Computed values

amorphous As11Se48Te30S11 by r2SCAN => total dielectric constant (electronic + ionic) 11.591
Al17O21N3 (space group P1), Si on Al's site, site 1a at 0.65 0.66 0.68, in the growth that favours it most by r2SCAN with HSE06 band edges (remark: further charges may be stable) => defect formation energy E^f for a mid-gap Fermi level 0.68 eV
LiNbO3-type O3TiZn, nitrogen substitutional on oxygen (N_O), defect formation energy minimized over growth conditions by r2SCAN with HSE06 band edges => E_f(q = +2, E_F = E_VBM) -0.24 eV
barium neodymium gallium oxide BaNdGaO4 (space group P212121), lanthanum substitutional on barium (La_Ba), defect formation energy minimized over growth conditions by r2SCAN with HSE06 band edges (remark: further charges may be stable) => defect formation energy E^f for a mid-gap Fermi level -0.06 eV
ScIrGa4 (space group Cmcm), 193Ir Mössbauer spectrum by r2SCAN => Ir quadrupole splitting 2.22 mm/s, Ir-site V_zz 14.1 ×10²¹ V/m², EFG asymmetry parameter η at the Ir site 0.38
intermetallic ScHfZrRh (space group P4mm) by r2SCAN => number of electrons outside the atoms per formula unit 0.08
cesium cerium gold selenide Cs2CeAu2Se4 (space group C2/m) by r2SCAN+rVV10 => absolute value of the nuclear quadrupole coupling constant of gold 309 MHz, highest Au NQR frequency 155 MHz
intermetallic WPt9In2 (space group P4/mmm) by r2SCAN => W-site V_zz 1.99 ×10²¹ V/m², EFG asymmetry parameter η at the W site 0.00
strontium zinc tungsten nitride SrZn2WN4 (space group I-42m) by r2SCAN => Sr c-axis RMS displacement at 298 K 0.115 angstrom, u_rms,⊥c(Sr, 298 K) 0.077 angstrom, Zn c-axis RMS displacement at 298 K 0.093 angstrom, u_rms,⊥c(Zn, 298 K) 0.082 angstrom, W c-axis RMS displacement at 298 K 0.072 angstrom, u_rms,⊥c(W, 298 K) 0.057 angstrom
non-crystalline Fe67W8Zr5B20 (at.%) by r2SCAN (remark: a learned potential made the glass; the density missed its lab check) => Young modulus 160.969 GPa, mean coordination by solid-angle shells 12.050, mean bond length by solid-angle shells 2.528 Å
PdAuSe4 (space group P2/m), 197Au Mössbauer spectrum by r2SCAN => Au quadrupole splitting 2.91 mm/s, Au-site V_zz 26.9 ×10²¹ V/m², EFG asymmetry parameter η at the Au site 0.35
intermetallic Zr3Ni2AuZn3 (space group P-62m) by r2SCAN => Au-site V_zz 16.8 ×10²¹ V/m², EFG asymmetry parameter η at the Au site 0.00, absolute value of the nuclear quadrupole coupling constant of gold 222 MHz, highest Au NQR frequency 111 MHz
α-Sn (space group Fd-3m) by MS2 => shear modulus (isotropic average) 23.9 GPa, isotropic Young's modulus 60.1 GPa, ν (polycrystalline) 0.259, elastic tensor component C11 63.3 GPa, elastic tensor component C12 30.5 GPa, elastic tensor component C13 30.5 GPa [observed: C11 69 GPa (inelastic neutron scattering), C12 29.3 GPa (gray tin, 300 K); Sn (I41/amd): Young's modulus 55 GPa (298 K); Sn (tetragonal, I41/amd): shear modulus 18 GPa (298 K), Poisson's ratio 0.33 (298 K)]
LiN2P (space group I-42d) by r2SCAN (remark: signs depend on the cell's orientation) => electro-optical coefficient r63 -0.20 pm/V
zirconium manganese silicide ZrMnSi (space group Pnma) by r2SCAN + SOC => MAE density 0.045 MJ/m³, MCA energy 0.014 meV per magnetic atom
CuHg2AlTe4 (space group Pmn21), Cu on Hg's site by HSE06 => acceptor ionization energy (0/-) 0.03 eV, E_c − ε(0/-) 0.98 eV
CrGeIrO6 (space group P42nm), 193Ir Mössbauer spectrum by r2SCAN => Ir quadrupole splitting 3.47 mm/s, Ir-site V_zz 21.9 ×10²¹ V/m², EFG asymmetry parameter η at the Ir site 0.39
yttrium iridium silicide Y6IrSi2 (space group P-62m), 193Ir Mössbauer spectrum by r2SCAN => Ir quadrupole splitting 2.11 mm/s, Ir-site V_zz 13.7 ×10²¹ V/m², EFG asymmetry parameter η at the Ir site 0.00
monolayer Bi2Te3 stacked on monolayer InSe by HSE06 with a spin-orbit shift => theoretical E_g(bottom layer) 2.388 eV, theoretical E_g(top layer) 0.439 eV
intermetallic Cs2K2HgBi2 (space group R-3m) by r2SCAN+rVV10 shifted to the HSE06 gap => α at 589 nm (direct transitions only) 18 per μm
BaBeFO4P (space group Cc) by r2SCAN => per-axis rms displacement of Ba atoms from equilibrium at 0 K 0.039 angstrom, per-axis rms displacement of Be atoms from equilibrium at 0 K 0.059 angstrom, per-axis rms displacement of P atoms from equilibrium at 0 K 0.041 angstrom, per-axis rms displacement of O atoms from equilibrium at 0 K 0.058 angstrom, per-axis rms displacement of F atoms from equilibrium at 0 K 0.064 angstrom
intermetallic La2MnPt9 (space group P4/mmm) by r2SCAN + SOC => MAE density 0.70 MJ/m³, MCA energy 0.92 meV per magnetic atom
CdS (10-10) covered by TaN by r2SCAN => specific interface energy γ_i 0.22 J/m²
B4Ba2O11Sc2 (space group C2/c), for T = 300 K by r2SCAN => cutoff frequency for 50% of the phonon heat transport in 100 nm grains 60 cm-1, cutoff frequency for 90% of the phonon heat transport in 100 nm grains 306 cm-1
barium bismuth oxide Ba5Bi2O10 (space group Cc), interstitial barium (Ba_i), atomic chemical potentials pinned by the products of host decomposition by r2SCAN with HSE06 band edges (remark: further charges may be stable) => E_f(q = +2, E_F = E_VBM) -0.98 eV, E_f(q = +1, E_F = E_VBM) 1.07 eV, E_f(q = 0, E_F = E_VBM) 2.82 eV
MgCo3Ru3P4 (space group P-6m2) by r2SCAN + SOC => Co orbital moment for magnetization along the c axis 0.031 Bohr magnetons, cobalt orbital moment m_orb for S ∥ a 0.017 Bohr magnetons
indium iridium oxide In6IrO12 (space group R-3) by r2SCAN => absolute value of the nuclear quadrupole coupling constant of iridium 107 MHz, highest Ir NQR frequency 53.7 MHz
silver gold antimonide Ag7Au3Sb (space group P3m1), 197Au Mössbauer spectrum by r2SCAN => Au quadrupole splitting 1.40 mm/s, Au-site V_zz 12.2 ×10²¹ V/m², EFG asymmetry parameter η at the Au site 0.74
strontium neptunium iridium oxide SrNpIrO6 (space group P-31c), 193Ir Mössbauer spectrum by r2SCAN => Ir quadrupole splitting -4.14 mm/s, Ir-site V_zz -26.8 ×10²¹ V/m², EFG asymmetry parameter η at the Ir site 0.16
HfSeSi (space group P4/nmm) by HSE06 + SOC => σ_c/τ (undoped, 300 K) 35 ×10¹⁸ per Ω m s
Sr5Ir3O12 (space group P-62m), neutral Ir vacancy, Ir-rich by r2SCAN (remark: ends as Sr on Ir's site, 4.1 Å from a vacancy of Sr) => change in total magnetic moment 1 Bohr magnetons
iron nickel silicide Fe4Ni3Si (space group Immm) by r2SCAN + SOC => MAE density 0.41 MJ/m³, MCA energy 0.033 meV per magnetic atom, anisotropy field 0.62 T, magnetic hardness parameter κ 0.43, upper limit of the energy product 519 kJ/m³